DFT results

ZnSiAsBi [R3m], (11-20) surface, 6.2 Å film by vdW-DF-C09 => density of states within about 0.2 eV of the Fermi energy 0.473 states/eV per atom
1T-VTe2 [P-3m1] by LDA => density of states within about 0.2 eV of the Fermi energy 0.707 states/eV per atom, average band velocity magnitude at E<sub>F</sub> 3.179 10⁵ m/s, near-E<sub>F</sub> spin polarization 1.30 %, maximum local spin moment 0.791 μB
Ge<sub>2</sub>MoW, thin film exposing the (10-10) face, approximately 8 Å thick, with P on the outermost Ge sites by r2SCAN => density of states within about 0.2 eV of the Fermi energy 0.794 states/eV per atom
elemental silver, thin film exposing the (111) face, slab thickness of about 12 Å by PBEsol => density of states within about 0.2 eV of the Fermi energy 0.277 states/eV per atom
C14 zirconium dialuminide(10-10) surface, film 13.7 angstroms in thickness by MS2 => density of states within about 0.2 eV of the Fermi energy 0.454 states/eV per atom
PdNiGe [P4/nmm], (001) surface, 12.6 Å film by PBEsol => density of states within about 0.2 eV of the Fermi energy 0.197 states/eV per atom
B2 AlPt(110) surface, film 17.3 angstroms in thickness by PBEsol => density of states within about 0.2 eV of the Fermi energy 0.363 states/eV per atom
L11 AgPt [R-3m] by WC => density of states within about 0.2 eV of the Fermi energy 0.417 states/eV per atom, average band velocity magnitude at E<sub>F</sub> 8.193 10⁵ m/s
L12 LaPd3 [Pm-3m], (111) surface, 9.6 Å film by optB88-vdW => density of states within about 0.2 eV of the Fermi energy 0.357 states/eV per atom
Cu2Sb-type manganese aluminum germanide [P4/nmm] by PBEsol => density of states within about 0.2 eV of the Fermi energy 0.576 states/eV per atom, near-E<sub>F</sub> spin polarization -46.87 %, maximum local spin moment 1.784 μB [measured: ordered moment = 1.4 μB (powder, for Mn, neutron diffraction)]
AgAu<sub>4</sub> [Immm] by PBE+D3(BJ) => density of states within about 0.2 eV of the Fermi energy 0.261 states/eV per atom
CdMnTe2 [P-3m1], (10-10) surface, 14.7 Å film by PBEsol (remark: not the ground state) => density of states within about 0.2 eV of the Fermi energy 0.272 states/eV per atom, near-E<sub>F</sub> spin polarization 0.05 %, maximum local spin moment 4.361 μB
α-tantalum metal(001) surface, film 4.9 angstroms in thickness by LDA (VWN) => density of states within about 0.2 eV of the Fermi energy 0.764 states/eV per atom
CsCl-type iron monoaluminide(110) surface, film 8.2 angstroms in thickness by optB86b-vdW => density of states within about 0.2 eV of the Fermi energy 0.999 states/eV per atom, near-E<sub>F</sub> spin polarization -57.70 %, maximum local spin moment 2.066 μB
yttrium hypocarbide, thin film exposing the (11-20) face, slab thickness of about 7 Å by r2SCAN => density of states within about 0.2 eV of the Fermi energy 0.752 states/eV per atom
strontium iron arsenide(101) surface [I4/mmm], film 11.3 angstroms in thickness by PBEsol (remark: doubtful) => density of states within about 0.2 eV of the Fermi energy 1.147 states/eV per atom
Ge<sub>2</sub>NiPd [Pmn2<sub>1</sub>] by SCAN => density of states within about 0.2 eV of the Fermi energy 0.263 states/eV per atom
CNNb<sub>4</sub>S<sub>2</sub> [P-3m1] by AM05 => density of states within about 0.2 eV of the Fermi energy 0.537 states/eV per atom
fcc copper(111) surface, film 10.3 angstroms in thickness by BLYP => density of states within about 0.2 eV of the Fermi energy 0.308 states/eV per atom
CsCl-type nickel monoaluminide(110) surface, film 8.2 angstroms in thickness by PBEsol => density of states within about 0.2 eV of the Fermi energy 0.509 states/eV per atom
Al<sub>2</sub>Co [P-3m1] by PBEsol => density of states within about 0.2 eV of the Fermi energy 0.594 states/eV per atom, average band velocity magnitude at E<sub>F</sub> 4.671 10⁵ m/s, near-E<sub>F</sub> spin polarization -7.08 %, maximum local spin moment 0.564 μB
CoPdSi<sub>2</sub> [P2<sub>1</sub>] by PBEsol => density of states within about 0.2 eV of the Fermi energy 0.419 states/eV per atom
MoSi<sub>6</sub>W<sub>2</sub>(100) surface [C2/m], film 17.6 angstroms in thickness by PBEsol => density of states within about 0.2 eV of the Fermi energy 0.242 states/eV per atom
HfSe<sub>4</sub>V [P2/m], 2D form, 1 layer thick by LDA => density of states within about 0.2 eV of the Fermi energy 0.509 states/eV per atom, near-E<sub>F</sub> spin polarization 76.79 %, maximum local spin moment 1.171 μB
Ti2NO [R-3m], (11-20) surface, 9.0 Å film by PBE => density of states within about 0.2 eV of the Fermi energy 0.689 states/eV per atom
TiMoSi2 [Imm2] by PBEsol => density of states within about 0.2 eV of the Fermi energy 0.416 states/eV per atom, average band velocity magnitude at E<sub>F</sub> 4.642 10⁵ m/s
GeMoSi(100) surface [I4mm], film 8.2 angstroms in thickness by PBEsol => density of states within about 0.2 eV of the Fermi energy 0.665 states/eV per atom
AlMnNiPd(110) surface [P4mm], film 6.3 angstroms in thickness by PBE => density of states within about 0.2 eV of the Fermi energy 0.471 states/eV per atom, near-E<sub>F</sub> spin polarization -9.82 %, maximum local spin moment 3.821 μB
MoReSe<sub>4</sub> [Cm], 2D form, thickness of 2 layers by LDA => density of states within about 0.2 eV of the Fermi energy 0.423 states/eV per atom
C<sub>3</sub>GeSi<sub>4</sub>(010) surface [Cm], film 4.8 angstroms in thickness by PBEsol => density of states within about 0.2 eV of the Fermi energy 0.313 states/eV per atom
MoN<sub>2</sub>W [P3m1] by PBEsol => density of states within about 0.2 eV of the Fermi energy 0.641 states/eV per atom, average band velocity magnitude at E<sub>F</sub> 3.686 10⁵ m/s
AuCuIn<sub>2</sub>(10-10) surface [P-3m1], film 10.9 angstroms in thickness by PBEsol (remark: doubtful) => density of states within about 0.2 eV of the Fermi energy 0.412 states/eV per atom